compound  space group  system  method  remark  result  measured
Au₅HCl₄  I4/mmm  -  rVV10  -  C11 21.23 GPa; C12 22.06 GPa; C13 28.94 GPa; C33 77.67 GPa; C44 13.88 GPa  -
PdPtS₂  P-3m1  -  PBEsol  doubtful: the cell is unstable against strain in DFT  C11 156.6 GPa; C12 151.6 GPa; C13 123.1 GPa; C33 214.4 GPa; C44 -17.71 GPa  -
Na₆CSe  P-6m2  -  PET-MAD-S 1.6 (machine-learned potential)  -  C11 11.79 GPa; C12 47.92 GPa; C13 8.45 GPa; C33 40.92 GPa; C44 2.01 GPa  -
AuIn  P4/mmm  started as Cmmm  r2SCAN+rVV10  -  C11 105.4 GPa; C12 83.72 GPa; C13 78.67 GPa; C33 150.9 GPa; C44 15.41 GPa; energy per atom referenced to the P4/mmm structure 1.84 meV atom⁻¹  -
BaBeTe₂  P3m1  -  PET-OMat-S+D3(BJ) (machine-learned potential)  -  C11 33.60 GPa; C12 17.62 GPa; C13 20.95 GPa; C33 92.22 GPa; C44 -122.7 GPa  -
AgAsNF  R3m  -  PBE+D3(BJ)  doubtful: the cell is unstable against strain in DFT  C11 -277.4 GPa; C12 488.6 GPa; C13 65.78 GPa; C33 138.3 GPa; C44 -826.3 GPa  -
SbAlPAs  P3m1  -  PBE+D3  doubtful: the cell is unstable against strain in DFT  C11 99.65 GPa; C12 34.79 GPa; C13 11.76 GPa; C33 35.75 GPa; C44 -17.04 GPa  -
MgAl₂CGe  P3m1  -  PET-OMat-S (machine-learned potential)  -  C11 109.2 GPa; C12 88.85 GPa; C13 55.13 GPa; C33 109.2 GPa; C44 41.76 GPa  -
ScTlTe₂  I4/mcm  -  PBEsol  doubtful: the cell is unstable against strain in DFT  C11 35.39 GPa; C12 13.18 GPa; C13 16.21 GPa; C33 66.03 GPa; C44 -6.30 GPa  -
Pt  Fm-3m  -  GFN1-xTB (tight binding)  -  C11 198.9 GPa; C12 190.8 GPa; C44 -28.25 GPa  C11 = 348.7 GPa (single crystal, 300 K, inelastic X-ray scattering), C12 = 250.7 GPa (single crystal, 300 K), C44 = 77 GPa (fcc)
fluorite-type nickel disilicide  -  -  GFN1-xTB (tight binding)  -  C11 97.32 GPa; C12 97.22 GPa; C44 18.68 GPa  -
cadmium titanium oxide (CdTiO₃)  R3c  on the lattice of CdZrO3  SevenNet-0+D3(BJ) (machine-learned potential)  -  C11 126.8 GPa; C12 56.70 GPa; C13 -3.54 GPa; C33 65.77 GPa; C44 -1.58 GPa  -